Calculated properties

With r²SCAN+rVV10, we obtain for a neutral P interstitial (Pᵢ) in trigonal CsK₂ScP₂O₈ (P3̄m1) (28-atom simulation cell) a theoretical widest gap in the density of states around E_F of 1.364 eV and a theoretical energy gap between occupied and unoccupied states of 1.364 eV. Calculations on P on the O site (P_O) (site 1 of 2) in rhombohedral Ni₂FeTaO₆ (R3) (1-in-24 replacement) with revPBE0 (remark: doubtful) yield a theoretical widest gap in the density of states around E_F of 2.203 eV. Calculations on Fe on the Mn site (Fe_Mn) in monoclinic Sc₂MnS₄ (C2/m) (1-in-4 replacement) with HSE yield a theoretical widest gap in the density of states around E_F of 2.100 eV, a theoretical energy gap between occupied and unoccupied states of 2.100 eV, a total spin magnetic moment of the cell of 1 μ_B and a max. atomic spin moment m_s of 4.538 μ_B. With r²SCAN+D3(BJ), we obtain for Ag on the Sb site (Ag_Sb) in rhombohedral Sb₂Se₂Te (R3̄m) (1-in-14 replacement) a theoretical widest gap in the density of states around E_F of 0.715 eV and a theoretical energy gap between occupied and unoccupied states of 0.035 eV. Calculations on a neutral vacant Sc site (Va_Sc) (site 2 of 2) in rhombohedral La₃ScO₆ (R3̄) (40-atom simulation cell) with HSE yield a theoretical widest gap in the density of states around E_F of 5.106 eV, a theoretical energy gap between occupied and unoccupied states of 0.177 eV, a total spin magnetic moment of the cell of 3 μ_B and a max. atomic spin moment m_s of 0.192 μ_B. With DD-r²SCANH, we obtain for rhombohedral Ge₂Bi₂STe₄ (R3m) a theoretical widest gap in the density of states around E_F of 0.856 eV and a theoretical energy gap between occupied and unoccupied states of 0.856 eV. With HSE, we obtain for neutral antisite La on the Na sublattice (La_Na) (site 2 of 2) in rhombohedral Na₂LaTlI₆ (R3) (30-atom simulation cell) a theoretical widest gap in the density of states around E_F of 2.911 eV and a theoretical energy gap between occupied and unoccupied states of 0.456 eV. With DD-r²SCANH, we obtain for trigonal RaAlO₆I (P312) a theoretical widest gap in the density of states around E_F of 6.097 eV and a theoretical energy gap between occupied and unoccupied states of 6.097 eV. Calculations on Hg substituting for Ga (site 2 of 2) in Ga3BP4 (P-4m2) (1 in 12) with r²SCAN (remark: doubtful) yield a theoretical widest gap in the density of states around E_F of 0.475 eV. With GW (G0W0@r²SCAN), we obtain for Cd substituting for Zn (site 2 of 3) in Hg5Zn3Te8 (P1) (1 in 6) a theoretical widest gap in the density of states around E_F of 0.429 eV and a theoretical energy gap between occupied and unoccupied states of 0.429 eV. Calculations on a neutral Y interstitial (Yᵢ) in rhombohedral RbYIn₂Cl₆ (R3) (30-atom simulation cell) with HSE yield a theoretical widest gap in the density of states around E_F of 2.043 eV, a theoretical energy gap between occupied and unoccupied states of 0.883 eV, a total spin magnetic moment of the cell of 1 μ_B and a max. atomic spin moment m_s of 0.255 μ_B. With mTASK, we obtain for a neutral vacant Cd site (Va_Cd) (site 1 of 4) in monoclinic ordered Cd₀.₅Hg₀.₁₂₅Zn₀.₃₇₅Se (Cm) (32-atom simulation cell) a theoretical widest gap in the density of states around E_F of 1.910 eV and a theoretical energy gap between occupied and unoccupied states of 0.000 eV. With evGW@r²SCAN, we obtain for a neutral Te vacancy (site 2 of 4) in Mg3Zn5Se4Te4 (Pm) (32-atom cell) a theoretical widest gap in the density of states around E_F of 2.688 eV and a theoretical energy gap between occupied and unoccupied states of 2.688 eV. With DD-RSH-CAM, we obtain for Bi on the Si site (Bi_Si) in monoclinic BaSi₂TeO₈ (C2/m) (1-in-6 replacement) a theoretical widest gap in the density of states around E_F of 5.275 eV, a theoretical energy gap between occupied and unoccupied states of 5.275 eV, a total spin magnetic moment of the cell of 1 μ_B and a max. atomic spin moment m_s of 0.710 μ_B. Calculations on triclinic WSTe (P1) with HSE yield a theoretical widest gap in the density of states around E_F of 0.898 eV and a theoretical energy gap between occupied and unoccupied states of 0.898 eV. Calculations on PbFCl-type calcium hydride chloride (P4/nmm) with HISS yield a theoretical widest gap in the density of states around E_F of 5.569 eV and a theoretical energy gap between occupied and unoccupied states of 5.569 eV. Calculations on S on the I site (S_I) in rhombohedral calcium diiodide (CaI₂) (R3̄m) (1-in-24 replacement) with B1WC yield a theoretical widest gap in the density of states around E_F of 3.161 eV, a theoretical energy gap between occupied and unoccupied states of 1.405 eV and a total spin magnetic moment of the cell of 1 μ_B. As measured, undoped CaI2 (P-3m1) has a band gap of 6.0 eV. Calculations on cadmium silicon diphosphide chalcopyrite with mBJ yield a theoretical widest gap in the density of states around E_F of 2.090 eV and a theoretical energy gap between occupied and unoccupied states of 2.090 eV. In the lab, it shows a band gap of 2.2 eV (chalcopyrite, 0 K). Calculations on Cd on the Sc site (Cd_Sc) in cubic Sc₄C₃ (I4̄3d) (1-in-16 replacement) with r²SCAN yield a theoretical widest gap in the density of states around E_F of 0.675 eV and a theoretical energy gap between occupied and unoccupied states of 0.000 eV. Calculations on fergusonite LuNbO4 (C2/c) with B3PW91 yield a theoretical widest gap in the density of states around E_F of 5.536 eV and a theoretical energy gap between occupied and unoccupied states of 5.536 eV. With HSE, we obtain for Sb on the P site (Sb_P) in monoclinic IrPTe (P2₁/c) (1-in-8 replacement) a theoretical widest gap in the density of states around E_F of 1.117 eV and a theoretical energy gap between occupied and unoccupied states of 1.117 eV. With r²SCAN0, we obtain for As on the Se site (As_Se) (site 1 of 2) in rhombohedral ordered MoS₁.₅Se₀.₅ (R3m) (1-in-6 replacement) (remark: doubtful: the run may have ended in a false, metastable or unconverged electronic or spin state) a theoretical widest gap in the density of states around E_F of 0.677 eV, a theoretical energy gap between occupied and unoccupied states of 0.000 eV, a total spin magnetic moment of the cell of 0.500 μ_B and a max. atomic spin moment m_s of 0.148 μ_B. In experiments on MoS1.5Se0.5 (alloy, P63/mmc), the optical gap is 1.79 eV (1 layer, photoluminescence). With AM05, we obtain for As on the O site (As_O) (6-fold site) in monoclinic Cs₂CaCd₂O₄ (C2/m) (1-in-12 replacement) (remark: doubtful) a theoretical widest gap in the density of states around E_F of 0.331 eV. With HSE06+D3(BJ), we obtain for B substituting for Cu in CuSiO3 (Pmma) (1 in 8) (remark: not the ground state; doubtful) a theoretical widest gap in the density of states around E_F of 1.449 eV. Experimentally, undoped CuSiO3 (dehydrated dioptase, R-3) has a band gap of 3.52 eV (powder, 300 K, UV-VIS reflectance). Calculations on cubic strontium boride (SrB₆) (Pm3̄m) with HSE yield a theoretical widest gap in the density of states around E_F of 0.456 eV and a theoretical energy gap between occupied and unoccupied states of 0.456 eV. In the lab, SrB6 (Pm-3m) shows a band gap of 1.15 eV (cubic hexaboride, single crystal, ARPES). With r²SCAN, we obtain for a neutral vacant O site (Va_O) (site 2 of 8) in monoclinic ordered AlTa₀.₅Nb₀.₅O₄ (Cm) (36-atom simulation cell) a theoretical widest gap in the density of states around E_F of 2.558 eV and a theoretical energy gap between occupied and unoccupied states of 1.550 eV. Calculations on neutral antisite S on the Hg sublattice (S_Hg) (next to 4 S) in monoclinic ordered Hg₀.₃₇₅Zn₀.₆₂₅S₀.₅Te₀.₅ (Pm) (32-atom simulation cell) with HSE yield a theoretical widest gap in the density of states around E_F of 0.879 eV and a theoretical energy gap between occupied and unoccupied states of 0.879 eV. Calculations on Se on the As site (Se_As) (site 1 of 2) in monoclinic ordered AlP₀.₄As₀.₆ (C2) (5.56% Se doping) with r²SCAN yield a theoretical widest gap in the density of states around E_F of 1.782 eV and a theoretical energy gap between occupied and unoccupied states of 0.000 eV. With r²SCAN+rVV10, we obtain for monoclinic Pb₇S₄Se₃ (C2/m) a theoretical widest gap in the density of states around E_F of 0.563 eV and a theoretical energy gap between occupied and unoccupied states of 0.563 eV. Calculations on rhombohedral ordered In₀.₂₅Ga₀.₃₇₅Al₀.₃₇₅N (R3m) with HSE yield a theoretical widest gap in the density of states around E_F of 2.779 eV and a theoretical energy gap between occupied and unoccupied states of 2.779 eV. With GGA-PBEsol, we obtain for ordered chalcopyrite zinc tin diphosphide a theoretical widest gap in the density of states around E_F of 0.811 eV and a theoretical energy gap between occupied and unoccupied states of 0.811 eV. In experiments on ZnSnP2 (I-42d), the band gap is 1.45 eV (298 K). With DD-r²SCANH, we obtain for monoclinic Zn₃Ta₂O₈ (C2/c) a theoretical widest gap in the density of states around E_F of 6.255 eV and a theoretical energy gap between occupied and unoccupied states of 6.255 eV. Experimentally, Zn3Ta2O8 (C2/c) has a band gap of 4.5 eV (powder, UV-Vis diffuse reflectance).